DFT results

Task: estimate the r²SCAN result for tellurium-site antimony in a sheet of CuTe (substituted fraction x = 1/16).
Answer: lattice parameter along the a axis 3.259 Å, lattice parameter b 3.963 Å, vertical height h between the lowest and highest atoms 3.925 Å, mean distance between the dopant and its 4 nearest neighbours 2.677 Å and relative variation of the area per atom -0.636 %

When Mo2CoS4 (C2/m) is measured, a = 13.091, b = 3.277, c = 5.897 Å (diffraction, on the paper's own axes).
Task: estimate the PBE result for Mo2CoS4 (space group C2/m).
Answer: lattice parameter along the a axis 12.38 Å, lattice parameter b 3.203 Å, unit-cell edge length c 5.921 Å, ρ 5.909 g/cm3, average nearest-neighbor distance 2.332 Å and conventional-cell β 114.8 deg

Task: estimate the PBEsol result for InScN2 (space group P3m1).
Answer: lattice parameter along the a axis 3.536 Å, unit-cell edge length c 5.460 Å, ρ 5.274 g/cm3, average nearest-neighbor distance 2.111 Å and separation of the closest pair of atoms 2.094 Å

In the lab, NbSi2 (P6422) shows a = 4.819, c = 6.592 Å (hexagonal).
Q: What does r²SCAN give for C40 NbSi2 (space group P6422)?
A: The lattice parameter along the a axis is 4.793 Å and the unit-cell edge length c is 6.576 Å.

Q: What does PBEsol give for Pt substituting for Co in hcp Co (space group P63/mmc) (4.17% Pt)?
A: The lattice parameter along the a axis is 2.472 Å, the unit-cell edge length c is 3.989 Å, the mean distance between the dopant and its 12 nearest neighbours is 2.509 Å and the volume change per atom is 2.178 %.

Task: estimate the PBE+D3(BJ) result for sulfur-site phosphorus (next to 2 Sn and 1 Zr) in SnZrS4 (space group P2/m) (with 6.25% phosphorus).
Answer: lattice parameter along the a axis 5.630 Å, lattice parameter b 3.641 Å, unit-cell edge length c 6.517 Å, mean distance between the dopant and its 3 nearest neighbours 2.640 Å and volume change per atom -0.043 %

Task: estimate the PBEsol result for tellurium-site phosphorus in HgCdSTe (space group Pmm2) (with 12.5% phosphorus).
Answer: lattice parameter along the a axis 4.344 Å, lattice parameter b 4.350 Å, unit-cell edge length c 6.116 Å, mean distance between the dopant and its 4 nearest neighbours 2.467 Å and volume change per atom -2.282 %

Task: estimate the PBE result for SnSiO4 (space group I41/amd).
Answer: lattice parameter along the a axis 6.560 Å, unit-cell edge length c 6.134 Å, ρ 5.305 g/cm3, average nearest-neighbor distance 1.729 Å and separation of the closest pair of atoms 1.655 Å

Q: What does LDA give for Os2P2NCl (space group Pc)?
A: The lattice parameter along the a axis is 5.567 Å, the lattice parameter b is 5.598 Å, the unit-cell edge length c is 5.592 Å, the ρ is 9.978 g/cm3, the average nearest-neighbor distance is 2.091 Å and the conventional-cell β is 110.0 deg.

Q: What does r2SCAN+D3(BJ) give for W3TaS8 (space group Pmm2)?
A: The lattice parameter along the a axis is 3.210 Å, the lattice parameter b is 12.25 Å and the unit-cell edge length c is 5.565 Å.

Task: estimate the r²SCAN result for zirconium-site copper in ZrHfO4 (space group Cmmm) (substituted fraction x = 1/4).
Answer: lattice parameter along the a axis 6.798 Å, lattice parameter b 6.824 Å, unit-cell edge length c 3.195 Å, mean distance between the dopant and its 6 nearest neighbours 2.018 Å and volume change per atom -2.291 %

Q: What does PBE give for gallium-site aluminum in GaRu3 (space group P63/mmc) (substituted fraction x = 1/6)?
A: The lattice parameter along the a axis is 5.452 Å, the unit-cell edge length c is 4.354 Å, the mean distance between the dopant and its 12 nearest neighbours is 2.690 Å and the volume change per atom is -0.149 %.

Task: estimate the r²SCAN result for cadmium-site gallium (next to 4 S) in Cd2SSe (space group P3m1) (with 6.25% gallium).
Answer: lattice parameter along the a axis 4.253 Å, unit-cell edge length c 13.81 Å, mean distance between the dopant and its 4 nearest neighbours 2.390 Å and volume change per atom -0.423 %

Q: What does PBE give for Si substituting for P in InGaPAs (space group R3m) (1 in 7)?
A: The lattice parameter along the a axis is 4.139 Å, the unit-cell edge length c is 20.41 Å, the mean distance between the dopant and its 4 nearest neighbours is 2.516 Å and the volume change per atom is 0.606 %.

Task: estimate the PBEsol result for potassium-site calcium in KCsH2F4 (space group I422) (substituted fraction x = 1/4).
Answer: lattice parameter along the a axis 5.885 Å, unit-cell edge length c 7.583 Å, mean distance between the dopant and its 8 nearest neighbours 2.401 Å and volume change per atom 1.938 %

Task: estimate the PBEsol result for As substituting for S in Pb2SSe (space group P4/nmm) (12.5% As).
Answer: lattice parameter along the a axis 4.240 Å, unit-cell edge length c 12.01 Å, mean distance between the dopant and its 6 nearest neighbours 2.961 Å and volume change per atom -0.382 %

Task: estimate the PBE result for MoWSi4 (space group C2/m).
Answer: lattice parameter along the a axis 8.505 Å, lattice parameter b 3.224 Å, unit-cell edge length c 6.447 Å, ρ 7.961 g/cm3, average nearest-neighbor distance 2.609 Å and conventional-cell β 112.3 deg

Task: estimate the PBEsol result for cobalt-site iron (site 1 of 4) in CuCo2 (space group P-3m1) (with 12.5% iron).
Answer: lattice parameter along the a axis 2.465 Å, unit-cell edge length c 24.49 Å, mean distance between the dopant and its 12 nearest neighbours 2.506 Å and volume change per atom 0.495 %

Task: estimate the PBE result for Al2CuTi (space group Imm2).
Answer: lattice parameter along the a axis 2.739 Å, lattice parameter b 8.871 Å, unit-cell edge length c 4.969 Å, ρ 4.549 g/cm3, average nearest-neighbor distance 2.658 Å and separation of the closest pair of atoms 2.631 Å

Q: What does PBEsol give for nickel-site copper in Ni2Sc (space group Fd-3m) (substituted fraction x = 1/16)?
A: The lattice parameter along the a axis is 6.827 Å, the mean distance between the dopant and its 6 nearest neighbours is 2.418 Å and the volume change per atom is 0.522 %.

Task: estimate the PBE result for HfTaNbC3 (space group I4mm).
Answer: lattice parameter along the a axis 3.206 Å and unit-cell edge length c 13.59 Å

Experimentally, Re2C (P63/mmc) has a = 2.842, c = 9.858 Å (powder XRD).
Task: estimate the r²SCAN result for Re2C (space group P63/mmc).
Answer: lattice parameter along the a axis 2.847 Å and unit-cell edge length c 9.840 Å

Q: What does PBEsol give for tungsten-site indium (site 1 of 2) in WSiC2 (space group P3m1) (substituted fraction x = 1/8)?
A: The lattice parameter along the a axis is 3.108 Å, the unit-cell edge length c is 11.13 Å, the mean distance between the dopant and its 4 nearest neighbours is 2.224 Å and the volume change per atom is 1.887 %.

Q: What does PBE give for nickel-site zinc in NiCoSi2 (space group Pmm2) (with 25% zinc)?
A: The lattice parameter along the a axis is 3.125 Å, the lattice parameter b is 3.187 Å, the unit-cell edge length c is 4.740 Å, the mean distance between the dopant and its 6 nearest neighbours is 2.490 Å and the volume change per atom is 2.993 %.